Task: estimate the PET-OMAD-S (machine-learned potential) result for In4Al3Sb6As [R3m].
Answer: bulk modulus 47 GPa

Task: estimate the PBEsol result for FeNbF6 [Fm-3m, cubic] (-0.5% biaxial strain in the (001) plane) (remark: without LO-TO splitting).
Answer: highest-frequency Γ mode without LO–TO splitting 564 cm⁻¹

Q: What does BEEF-vdW give for HRhS2 [Pmn2_1, orthorhombic] (+2% biaxial strain in the (010) plane) (remark: without LO-TO splitting)?
A: The highest-frequency Γ mode without LO–TO splitting is 2585 cm⁻¹.

Task: estimate the HSE06 result for Ba3Al2MoO9 [P-3m1] (at 6 GPa).
Answer: wavenumber of the lowest-lying optical phonon at the Brillouin zone centre (negative if imaginary) 114.9 cm⁻¹

Task: estimate the TASK result for LiAuO2 [C2/m, monoclinic].
Answer: theoretical bandgap 1.97 eV

Task: estimate the r2SCAN result for Sn2GeSi5 [P-42m, tetragonal] (+1.5% uniaxial strain along [110]).
Answer: unit-cell edge length a 5.776 Å, cell parameter along the c axis 5.748 Å, density 3.901 g/cm^3, mean nearest-neighbor separation 2.450 Å, smallest first-neighbour distance of tin 2.565 Å and longest Sn–neighbour distance in the first coordination sphere 2.575 Å

Task: estimate the r2SCAN result for Co4Ni5PtCu2 [I4/mmm, tetragonal].
Answer: density 10.54 g/cm^3, mean nearest-neighbor separation 2.463 Å, unit-cell edge length a 3.548 Å, cell parameter along the c axis 21.31 Å, average distance between Pt and its 12 nearest neighbours 2.561 Å and average distance between Ni and its 12 nearest neighbours 2.500 Å

Q: What does r2SCAN give for Cs2HgIBr3 [Immm, orthorhombic]?
A: The wavenumber of the lowest-lying optical phonon at the Brillouin zone centre (negative if imaginary) is 14.83 cm⁻¹, the relative permittivity ε_r (electronic contribution, averaged over directions) is 3.756 and the n_avg (long-wavelength limit, mean over directions) is 1.938.

Task: estimate the GFN1-xTB (tight binding) result for InGaAl3P5 [R3m, rhombohedral] (remark: without LO-TO splitting).
Answer: highest-frequency Γ mode without LO–TO splitting 406 cm⁻¹

Q: What does TM give for FePd2Cu [P4/mmm, tetragonal]?
A: The net spin moment is 0.89 Bohr magnetons per atom.

Measurements on SiC (P63mc) find a volume of 10.34 Å³/atom (diffraction).
Task: estimate the GFN1-xTB (tight binding) result for 2H-SiC [P63mc].
Answer: mean atomic volume 11.3 A^3/atom

Task: estimate the PBEsol result for BeZn2CdTe4 [Pm, monoclinic].
Answer: mean atomic volume 27.7 A^3/atom

Task: estimate the optB88-vdW result for manganese metasilicate [R-3, rhombohedral] (remark: doubtful).
Answer: electron effective mass m* 7.26 m0

Q: What does optPBE-vdW give for AgTlI2 [I4/mcm, tetragonal]?
A: The theoretical E_g^dir is 1.736 eV.

Q: What does PBEsol give for Rh5Cu [P4/mmm] (at 4 GPa)?
A: The theoretical bandgap is 0.00 eV.

Task: estimate the r2SCAN result for Ti2Cr3Mo [R-3m, rhombohedral].
Answer: D(E) averaged from about 0.4 eV below to about 0.4 eV above E_F 0.628 states/eV per atom, highest Γ-point phonon frequency of the simulation cell 399.7 cm⁻¹ and mixing energy relative to TiCr2 and TiMo2 in the Fd-3m structure 24.41 meV per atom

In the lab, CuPd (Pm-3m) shows a band gap of 0 eV (metallic, no gap).
Task: estimate the PBEsol result for CuPd [P3m1, trigonal].
Answer: theoretical bandgap 0.00 eV

Task: estimate the OFR2 result for OsRuP4 [P2/m].
Answer: theoretical E_g^dir 1.090 eV

Task: estimate the r²SCAN+SOC result for CuAu [P-3m1, trigonal] (on the lattice of PtAu).
Answer: D(E) averaged from about 0.2 eV below to about 0.2 eV above E_F 0.300 states/eV per atom and mean Fermi velocity ⟨v_F⟩ 10.81 10⁵ m/s

Task: estimate the r2SCAN result for Al3P2Sb [I-4m2, tetragonal] (-1% uniaxial strain along [001]).
Answer: mean transverse strain ε_trans 0.327 %

Task: estimate the HSE06 result for TaNbSi2C4 [P3m1, trigonal] (-3% biaxial strain in the (10-10) plane).
Answer: strain energy 32.32 meV per atom and average in-plane stress (tensile positive) -14.81 GPa

Task: estimate the PBEsol result for LaS2 [C2/m] (remark: without LO-TO splitting).
Answer: highest-frequency Γ mode without LO–TO splitting 412 cm⁻¹

Q: What does PBEsol give for NbGaF6 [P312, trigonal] (remark: doubtful)?
A: The birefringence n_∥ − n_⊥ relative to the optic axis is 0.056.

Task: estimate the MACE-MPA-0 (machine-learned potential) result for Sc2Co4BCSi2 [Amm2].
Answer: isotropic shear modulus μ (Hill approximation) 76.61 GPa, Young's modulus (Voigt–Reuss–Hill average) 195.2 GPa, highest Γ-point phonon frequency of the simulation cell 478.4 cm⁻¹, mixing energy relative to ScCo2BSi and ScCo2CSi in the I4mm structure -13.16 meV per atom, polycrystalline Poisson's ratio ν (Hill average) 0.274 and polycrystalline longitudinal elastic wave velocity v_l 6.506 km/s

Task: estimate the r²SCAN+rVV10 result for NiSi2 [Fm-3m] (+2% biaxial strain in the (001) plane, other dimensions held).
Answer: product of resistivity and electron mean free path in the ab plane 13.52 10⁻¹⁶ Ω m², (ρλ)_c 14.20 10⁻¹⁶ Ω m², strain energy 11.04 meV per atom and average in-plane stress (tensile positive) 6.460 GPa

Q: What does LDA give for HfZr2AlC4 [Pmmm]?
A: The D(E) averaged from about 0.2 eV below to about 0.2 eV above E_F is 0.396 states/eV per atom.

Experimentally, GeBi2Te4 (R-3m) has a volume of 29.61 Å³/atom (diffraction).
Task: estimate the GFN1-xTB (tight binding) result for GeBi2Te4 [R-3m, rhombohedral].
Answer: mean atomic volume 28.1 A^3/atom

Q: What does PET-OMat-S+D3(BJ) (machine-learned potential) give for In3Ga4P7 [R3m, rhombohedral]?
A: The mean atomic volume is 22.5 A^3/atom.

Task: estimate the LDA result for InAl2PAs2 [Imm2] (at 0.5 GPa).
Answer: mean atomic volume 22.9 A^3/atom

Task: estimate the PBEsol result for Ca2YS3 [P-3m1, trigonal].
Answer: formation enthalpy -2.20 eV/atom

Task: estimate the r²SCAN+D3(BJ) result for La6Cu2SiGeSe14 [P3, trigonal].
Answer: directionally averaged hole effective mass (harmonic mean) 0.896 m0 and mixing energy relative to La3CuSiSe7 and La3CuGeSe7 in the P63 structure 0.146 meV per atom

Q: What does PBEsol give for Sr2PtO4 [Cmmm, orthorhombic]?
A: The wavenumber of the lowest-lying optical phonon at the Brillouin zone centre (negative if imaginary) is 85.22 cm⁻¹.